KPuP2S7 [P21/c] by DFT (r2SCAN) -> Pu local moment 4.80 μ_B
Cu2AuBr8 [C2/m] by r2SCAN+U+rVV10 -> ΔHf -0.20 eV per atom
LiScVF6 [P42nm] by hybrid DFT (HSE06) -> calculated energy band gap 3.71 eV
Co7Si [Fm-3m] by DFT (r2SCAN) -> magnetization 1.55 T, Fermi-level spin polarization -33 %
MgInF3 [C2/m] by r2SCAN+rVV10 -> stiffness coefficient c44 11.3 GPa, stiffness coefficient c55 6.7 GPa, stiffness coefficient c66 19.8 GPa, stiffness coefficient c15 -2.8 GPa, stiffness coefficient c25 6.3 GPa, stiffness coefficient c35 4.3 GPa
gadolinium sulfofluoride [P4/nmm] by DFT (r2SCAN) -> mean Bader charge on gadolinium atoms 2.09 e, mean Bader charge on sulfur atoms -1.26 e, mean Bader charge on fluorine atoms -0.83 e
Rb3TbSc2Se6 [C2/m] by r2SCAN+rVV10 -> a-axis hole effective mass 0.46 mₑ, hole effective mass along the b axis 0.47 mₑ, hole effective mass perpendicular to the ab plane 3.9 mₑ
Sr3Rh8B6 [Fmmm] by DFT (r2SCAN) -> calculated energy band gap 0.00 eV [experimental value: band gap 0 eV (a metal, no gap)]
W4Al17 [C2/c] by DFT (r2SCAN) -> W 5d orbital occupancy per atom 5.5, tungsten 5d band centre (filled states only, Fermi level at zero) -2.22 eV, Al 3p orbital occupancy per atom 2.1, aluminum 3p band centre (filled states only, Fermi level at zero) -4.33 eV
type-I clathrate NaBa3Si23 by DFT (r2SCAN) -> L* value 63, a* 0.00, colour coordinate b* -15, chroma in the CIE L*a*b* colour space 15
Y3GaTe2 [Immm] by r2SCAN+rVV10 -> ρλ along the worst axis 80.2 ×10⁻¹⁶ Ω m²
Pd8Au2Sn [C2/m] by DFT (r2SCAN) -> 4d-projected local density of states at the Fermi level per eV per palladium atom 0.71, 5d-projected local density of states at the Fermi level per eV per gold atom 0.17, 5s-projected local density of states at the Fermi level per eV per tin atom 0.090, 5p-projected local density of states at the Fermi level per eV per tin atom 0.19
LiTlThS3 [Cmcm] by r2SCAN + SOC -> VB spin splitting 0.00 meV, k-linear spin-splitting coefficient of the valence band 0.00 eV Å, CB spin splitting 0.00 meV, spin-splitting strength α in the conduction band 0.00 eV Å
Rb2TlTaSe4 [I-42m] by r2SCAN+rVV10 -> Ta-site Vzz -10.3 ×10²¹ V/m², EFG asymmetry parameter η at the Ta site 0.00, abs(CQ) for Ta 790 MHz, highest NQR transition frequency for Ta 169 MHz, Se-site Vzz 6.08 ×10²¹ V/m², EFG asymmetry parameter η at the Se site 0.07
CsRb3Ag2Bi2 [Pm] by r2SCAN+rVV10 -> me* at 4° from [101] 0.21 mₑ, electron effective mass along b 0.22 mₑ, conduction-band effective mass along the [10−1] axis 0.27 mₑ
Ag2HgSiTeS3 [Cm] by r2SCAN+rVV10 -> hole effective mass along the b axis 0.40 mₑ, effective hole mass along a direction tilted 23° from the normal to the a–b plane 1.2 mₑ, effective mass of holes at 23° to the a-axis 2.2 mₑ